Computed values

Formula  Symmetry  Case  Method  Remark  Result  lab value
lead cadmium selenide PbCdSe$_{2}$  C2/m, #12  Al substituting for Pb (site 1 of 2), 1 in every 12 substituted  MACE-MPA-0 (machine-learned potential)  -  substitution energy E$_{sub}$ -0.36 eV  -
CoPt  -  (001) film, about 7 Å thick, with Ni for the outermost Pt  DFT (PBEsol)  -  magnetic moment 1.22 μB per atom  -
ZnGa2SnN4  I-4  neutral Sn-on-Zn antisite, 40-atom cell  HLE16  -  computed largest spacing between adjacent energy levels near the Fermi level 1.362 eV; computed E$_{LUMO}$ − E$_{HOMO}$ 0.170 eV  -
LaPdNi3B  P6/mmm  neutral La vacancy (6-fold site), 36-atom cell, from the pure elements  hybrid DFT (HSE06)  doubtful: it includes the strain energy of another functional's geometry  defect formation enthalpy ΔH$_{f}$ 3.19 eV  -
Ti-Ni-Al compound TiNiAl$_{2}$  Cmcm, #63  (001) surface, film thickness 9.4 Å  hybrid DFT (HSE06)  -  computed VBM–CBM gap 0.00 eV  -
Ba-Ir-Ni-Cu compound BaIrNiCu  R3m, #160  (11$\bar{2}$0) surface, film thickness 8.4 Å  MACE-MPA-0 (machine-learned potential)  -  surface energy per unit area 1.08 J/m^2  -
ilmenite NiTiO3  R-3  -  mTASK  not the ground state  largest local spin magnetic moment μ$_{spin}$ 1.724 Bohr magnetons  ordered moment 2.25 μB (for Ni)
Co-Pd compound CoPd$_{2}$  Immm, #71  (001) surface, film thickness 8.1 Å  BEEF-vdW  -  surface energy per unit area 1.60 J/m^2  -
Mn-Pd-Bi compound MnPd$_{6}$Bi  P4/mmm, #123  Pt substituting for Pd (next to 2 Bi, 2 Mn and 8 Pd), 1 in every 24 substituted  DFT (PBEsol)  -  substitution energy E$_{sub}$ 0.03 eV  -
Pd-Cu-Sn compound Pd$_{3}$Cu$_{3}$Sn$_{2}$  Pmm2, #25  -  DFT (r2SCAN)  -  lattice constant a 4.506 Å; cell parameter along the b axis 5.768 Å; cell parameter along the c axis 4.649 Å  -
Ba-Rh-In compound BaRh$_{2}$In  P6$_{3}$/mmc, #194  (10$\bar{1}$0) surface, film thickness 8.0 Å  hybrid DFT (HSE06)  -  work function φ 2.82 eV  -
PtNi2CuAl4  Pmmm  neutral Al-on-Cu antisite, 32-atom cell  r²SCAN+rVV10  -  density of states N(E) averaged over approximately E$_{F}$ ± 0.4 eV 0.278 states/eV per atom  -